| Formula | Symmetry | System | Functional | Result | observed |
|---|---|---|---|---|---|
| orthorhombic Al₅LiO₈ | Pmna | - | DFT (PBEsol) | cell length a 5.632 Å; cell length b 5.587 Å; c 7.896 Å | - |
| chalcopyrite SnZnSb₂ | - | Ag substitutional on Zn (Ag_{Zn}), 25% Ag | DFT (r2SCAN) | cell length a 6.303 Å; c 12.83 Å; average distance from the dopant site to its 4 nearest neighbors 2.691 Å; ΔV_atom/V_atom 0.891 % | - |
| zincblende GaAs | F-43m | - | DFT (PBE) | cell length a 5.748 Å; ρ_calc 5.060 g/cc; mean nearest-neighbor separation 2.489 Å; closest atom–atom distance 2.489 Å | a = 5.65 Å (unstrained), density = 5.3161 g/cm³ (298 K, given as specific gravity) |
| TaMoCN | P-6m2 | Cl substituting for N, 1 in 8 | DFT (PBEsol) | cell length a 3.678 Å; c 4.337 Å; average distance from the dopant site to its 5 nearest neighbors 2.648 Å; ΔV_atom/V_atom 4.894 % | - |
| InGaO3 | R3c | - | DFT (PBEsol) | cell length a 5.261 Å; c 13.80 Å; ρ_calc 7.003 g/cc; mean nearest-neighbor separation 1.978 Å; mean separation ⟨d⟩ between indium and its 6 closest neighbors 2.182 Å | - |
| SnPbS2 | - | (110) film, about 12 Å thick ({100} on the underlying cubic axes) | rev-vdW-DF2 | cell length a 5.815 Å; cell length b 5.821 Å; mean nearest-neighbor separation 2.682 Å; out-of-plane distance between the outermost atoms 9.033 Å | - |
| trigonal SnWS₂Se₂ | P3m1 | vanadium substitutional on W, 1 in 4 | PBE+D3(BJ) | cell length a 3.434 Å; c 12.08 Å; average distance from the dopant site to its 6 nearest neighbors 2.480 Å; ΔV_atom/V_atom -1.366 % | - |
| orthorhombic ordered Ge₀.₅Si₀.₅O₂ | Cmmm | - | DFT (r2SCAN) | cell length a 6.046 Å; cell length b 6.112 Å; c 2.776 Å; ρ_calc 5.333 g/cc; mean nearest-neighbor separation 1.804 Å; mean separation ⟨d⟩ between germanium and its 6 closest neighbors 1.876 Å | - |
| cubic CdSr | Pm-3m | - | DFT (PBE) | cell length a 4.068 Å; ρ_calc 4.934 g/cc; mean nearest-neighbor separation 3.523 Å; mean separation ⟨d⟩ between strontium and its 8 closest neighbors 3.523 Å | a = 4.003 Å (cubic) |
| Ti5C2N3 | C2/m | O substituting for C, 1 in 6 | DFT (r2SCAN) | cell length a 10.01 Å; cell length b 3.016 Å; c 7.392 Å; average distance from the dopant site to its 6 nearest neighbors 2.204 Å; ΔV_atom/V_atom -0.204 % | - |
| tetragonal Ni₅Pt₄Fe₂Mn | P4mm | Au substitutional on Ni (Au_{Ni}) (next to 4 Fe, 4 Ni and 4 Pt), 10% Au | DFT (PBEsol) | cell length a 3.787 Å; c 10.67 Å; average distance from the dopant site to its 12 nearest neighbors 2.655 Å; ΔV_atom/V_atom 2.392 % | - |
| tetragonal Mg₄Sb₂O | I4/mmm | - | DFT (PBEsol) | cell length a 4.314 Å; c 14.37 Å; ρ_calc 4.429 g/cc; mean nearest-neighbor separation 2.383 Å; closest atom–atom distance 2.157 Å | - |
| w-BN | - | S substitutional on N (S_{N}), 1 in 36 | DFT (PBE) | cell length a 2.572 Å; c 4.258 Å; average distance from the dopant site to its 4 nearest neighbors 1.796 Å; ΔV_atom/V_atom 2.150 % | - |
| monoclinic ordered Sn₀.₂₅Si₀.₇₅O₂ | C2 | Al substitutional on Si (Al_{Si}) (site 1 of 2), 1 in 6 | DFT (PBEsol) | cell length a 7.428 Å; cell length b 7.529 Å; c 7.462 Å; average distance from the dopant site to its 4 nearest neighbors 1.732 Å; ΔV_atom/V_atom 11.31 % | - |
| γ-GaSe | - | - | r²SCAN+D3(BJ) | cell length a 3.754 Å; c 24.09 Å; ρ_calc 5.040 g/cc; mean nearest-neighbor separation 2.443 Å; average interlayer spacing 8.028 Å | a = 3.755, c = 23.92 Å (γ); GaSe (phase not stated): density = 5.03 g/cm³ (298 K) |
| monoclinic PdTa₂Se₆ | C2/m | - | PBE+D3(BJ) | cell length a 12.27 Å; cell length b 3.354 Å; c 10.34 Å; ρ_calc 8.155 g/cc; mean nearest-neighbor separation 2.533 Å; conventional-cell β 115.6 deg | a = 12.418, b = 3.369, c = 10.395 Å (layered monoclinic, single crystal, 100 K, synchrotron single-crystal XRD, on the paper's own axes) |
| YIn3N4 | Pm-3m | Ge substituting for N (next to 6 In), 1 in 16 | DFT (r2SCAN) | cell length a 4.808 Å; average distance from the dopant site to its 6 nearest neighbors 2.584 Å; ΔV_atom/V_atom 4.852 % | - |
| cubic Hf₄CN₃ | Pm-3m | O substitutional on N (O_{N}), 1 in 12 | DFT (PBE) | cell length a 4.565 Å; average distance from the dopant site to its 6 nearest neighbors 2.360 Å; ΔV_atom/V_atom 0.131 % | - |
| rhombohedral Co₃FeS₈ | R-3 | Cl substitutional on S (Cl_{S}) (next to 3 Co and 1 S), 1 in 16 | DFT (PBE) | cell length a 7.723 Å; c 9.598 Å; average distance from the dopant site to its 4 nearest neighbors 2.419 Å; ΔV_atom/V_atom 0.481 % | - |
| Be2Zn3Se2Te3 | Cm | - | DFT (r2SCAN) | cell length a 7.058 Å; cell length b 4.075 Å; c 16.80 Å | - |
| monoclinic Al₂CoRu | P2₁ | - | DFT (LDA) | cell length a 4.645 Å; cell length b 4.618 Å; c 4.657 Å; ρ_calc 7.113 g/cc; mean nearest-neighbor separation 2.382 Å; conventional-cell β 90.45 deg | - |
| trigonal Nb₃Ta₂CN₄ | P3m1 | - | DFT (PBE) | cell length a 2.976 Å; c 14.41 Å | - |
| rhombohedral Si₃C | R-3m | - | DFT (r2SCAN) | cell length a 3.430 Å; c 34.90 Å | - |
| monoclinic ordered PtNiSi₀.₅Ge₁.₅ | Pm | Pb substitutional on Pt (Pb_{Pt}) (next to 5 Ge, 4 Ni and 1 Si), 1 in 8 | DFT (r2SCAN) | cell length a 5.491 Å; cell length b 3.660 Å; c 6.064 Å; average distance from the dopant site to its 10 nearest neighbors 2.833 Å; ΔV_atom/V_atom 3.907 % | - |